- MgMnTe2 (Cm), +1.5% uniaxial strain along [001]: DFT-PBEsol lattice constant a 7.626 Å, lattice constant b 4.471 Å, lattice constant c 7.396 Å, density 4.404 g/cm³, mean distance to the nearest neighbour 2.703 Å, shortest distance from Te to its first shell of neighbours 2.679 Å
- sodium cobalt oxide (NaCoO2) (Pmmn): DFT-r2SCAN (remark: doubtful: it includes the strain energy of another functional's geometry) energy relative to the R-3m structure 186.4 meV/atom
- yttrium scandate (YScO3) (P2/m), +0.5% biaxial strain parallel to (001): DFT-PBE lattice constant a 5.831 Å, lattice constant b 3.605 Å, lattice constant c 6.037 Å, density 4.763 g/cm³, mean distance to the nearest neighbour 2.147 Å, shortest distance from O to its first shell of neighbours 2.030 Å; vs experimental value: unstrained YScO3 (perovskite, Pnma): density = 4.931 g/cm³ (from unit-cell volume)
- tantala (Ta2O5) (Pbam): DFT-PBEsol volume 17.4 Å³/atom; vs experimental value: Ta2O5 (Pmmm): volume = 12.73 Å³/atom (diffraction)
- Pb2CaI6 (P3m1), -0.75% biaxial strain in the (0001) plane: DFT (LDA) hole mass (harmonic mean over directions) 0.700 m_e, energy relative to the unstrained cell 0.441 meV/atom, mean in-plane stress, positive in tension -0.234 GPa
- AsCr3P2Ru3 (Amm2): DFT-PBE volume 13.8 Å³/atom
- Fe4Co2PtNi (Amm2): DFT-PBEsol net magnetic moment 1.89 μB/atom
- tetragonal PTO (P4mm): GW (G0W0 from PBE) computed smallest direct gap 4.005 eV
- ordered CoGe0.25Si0.75 (R3), -0.5% biaxial strain parallel to (0001): DFT-PBEsol volume 10.8 Å³/atom
- zinc telluride (ZnTe) (P6222): PBE0 computed band gap 1.77 eV; vs experimental value: ZnTe (F-43m): band gap = 2.39 eV (2 K)
- IrPtTaW (Pmm2), under 4 GPa: LAK density of states within about 0.2 eV of the Fermi level 0.607 states/eV per atom, mean Fermi velocity 4.409 10⁵ m/s
- ordered PtGe0.5Si0.5 (Pmn21), under 5 GPa: DFT-PBEsol longest distance from Si to its first shell of neighbours 2.579 Å, change in volume -2.560 %
- ordered In0.5Ga0.5As (P3m1), under 4 GPa: DFT-PBE lattice constant a 4.118 Å, lattice constant c 6.818 Å, density 5.544 g/cm³, mean distance to the nearest neighbour 2.494 Å, mean distance from the In site to its 4 nearest neighbours 2.584 Å
- O3PdSr2 (Immm), +2.4% biaxial strain parallel to (001): DFT-PBE volume 16.1 Å³/atom; vs experimental value: unstrained O3PdSr2 (Immm): volume = 15.10 Å³/atom (diffraction)
- zinc-blende boron phosphide, -1.2% biaxial strain parallel to (110): DFT-PBEsol lowest optical phonon at the zone centre (negative if imaginary) 818.6 cm⁻¹, mean electronic relative permittivity 9.336, long-wavelength refractive index (mean over directions) 3.055; vs experimental value: unstrained BP (zincblende, F-43m): electronic permittivity = 8.6, refractive index = 3.1 (300 K)
- cadmium metastannate (CdSnO3) (R32), -1.5% biaxial strain parallel to (11-20): DFT-PBE lattice constant a 5.587 Å, lattice constant c 14.36 Å, density 7.061 g/cm³, mean distance to the nearest neighbour 2.116 Å, shortest distance from Cd to its first shell of neighbours 2.200 Å, longest distance from Cd to its first shell of neighbours 2.214 Å; vs experimental value: unstrained CdSnO3 (perovskite type, Pnma): density = 7.615 g/cm³ (X-ray cell volume)